Computed values

1. ZrGeO4 (I-4m2), Sc substituting for Zr, 1 in 5: DFT-LDA total magnetic moment per cell 0.999 μB, maximum spin magnetic moment on a single atom 0.117 μB
2. L12 MnPt3 (111) surface, thickness t = 11.2 Å: DFT (PBEsol) surface energy per unit area 2.01 J/m²
3. Hf3AlN (Cmcm): revPBE DOS within ~0.4 eV of EF 0.494 states/eV per atom
4. rhombohedral ordered Ga0.6In0.4Sb (R3m, No. 160): DFT (PBEsol) lattice constant a 4.440 Å, c-axis lattice parameter 54.41 Å, mass density 5.618 g/cm³, mean nearest-neighbour (NN) spacing 2.692 Å, smallest interatomic separation 2.648 Å
5. MnP-type nickel monosilicide: optB88-vdW volume per atom 12.5 Å³ per atom [measured: volume 12.15 Å³/atom (diffraction)]
6. rhombohedral ordered Mg0.5Zn0.5O (11-20) surface (R3m, No. 160), thickness t = 9.7 Å: DFT (PBEsol) surface energy per unit area 1.24 J/m²
7. rhombohedral SSeW (R3m, No. 160), nanosheet, 1-layer slab: PBE+D3(BJ) (remark: doubtful) ionisation energy 5.73 eV
8. trigonal AgPd2Sn2 (11-20) surface (P3m1, No. 156), thickness t = 4.4 Å: DFT (PBE) (remark: doubtful) DOS within ~0.2 eV of EF 0.480 states/eV per atom
9. rhombohedral diindium trioxide, Ge_In, 1 of 16 replaced: WC (remark: doubtful: it includes the strain energy of another functional's geometry) substitutional energy 0.62 eV
10. LiO (P-62m), neutral Li interstitial, 36-atom cell: revPBE total magnetic moment per cell 0.999 μB, maximum spin magnetic moment on a single atom 0.181 μB
11. tetragonal PbSe2Sn (P4/mmm, No. 123): DFT (PBEsol) PbSe–SnSe mixing energy (Fm-3m endmembers as reference) 7.466 meV atom⁻¹
12. monoclinic CoNiSi4 (100) surface (C2/m, No. 12), thickness t = 12.3 Å: DFT (PBEsol) DOS within ~0.2 eV of EF 0.254 states/eV per atom
13. monoclinic ordered SiS0.25Se1.75 (C2, No. 5): r2SCAN meta-GGA formation enthalpy -0.54 eV atom⁻¹
14. α-gallium sesquioxide: DFT (PBEsol) theoretical VBM–CBM gap 2.70 eV [measured: band gap 5.1 eV (α, corundum)]
15. tetragonal CMoW (I-4m2, No. 119), v_C⁰ (next to 4 Mo and 2 W), calculated in a cell of 30 atoms: r2SCAN meta-GGA DOS within ~0.4 eV of EF 0.431 states/eV per atom
16. trigonal ordered W0.5Mo0.5S1.75Se0.25 (P3m1, No. 156), molybdenum-site vanadium (next to 3 S and 3 Se), with 25% vanadium: PBE+D3(BJ) (remark: doubtful: the moment doesn't fit the electron count, so bands are partly filled on this k-mesh) total magnetic moment per cell 0.751 μB, maximum spin magnetic moment on a single atom 0.672 μB
17. TiMoN2 (P-3m1), neutral Mo vacancy, 36-atom cell, from the pure elements: DFT (PBEsol) formation enthalpy 2.73 eV
18. cubic O4Pt3Sr (Pm-3n, No. 223): PBE+rVV10L (remark: doubtful: it includes the strain energy of another functional's geometry) formation enthalpy -1.11 eV atom⁻¹
19. hexagonal BMgO3Rb (P6_3/mmc, No. 194), Si_B, 1 of 6 replaced: PET-OMat-S (machine-learned potential) substitutional energy 1.39 eV
20. trigonal ordered Mg2Ge0.5Si0.5O4 (P3m1, No. 156), v_O⁰ (site 4 of 4), calculated in a cell of 28 atoms: r2SCAN meta-GGA theoretical largest energy gap near the Fermi level 3.429 eV, theoretical ε(lowest unoccupied) − ε(highest occupied) 3.429 eV
21. rhombohedral MoNaO2 (11-20) surface (R-3m, No. 166), thickness t = 8.5 Å: DFT-LDA (remark: doubtful: it includes the strain energy of another functional's geometry) surface energy per unit area 1.64 J/m²
22. Rb2SnI6 (Fm-3m): DFT (PBEsol) mass density 4.635 g/cm³, mean nearest-neighbour (NN) spacing 3.129 Å, lattice constant a 11.46 Å, average distance d_avg from Rb to the 12 nearest atoms 4.053 Å [measured: a = 11.6 Å (K2PtCl6 type)]
23. cubic Li2MgSi (P-43m, No. 215), N_Si, 1 of 8 replaced: DFT (PBEsol) substitutional energy 0.85 eV
24. trigonal ordered Cd0.5Zn0.5Se (11-20) surface (P3m1, No. 156), thickness t = 4.1 Å: DFT (PBE) (remark: doubtful: it includes the strain energy of another functional's geometry) surface energy per unit area 0.18 J/m²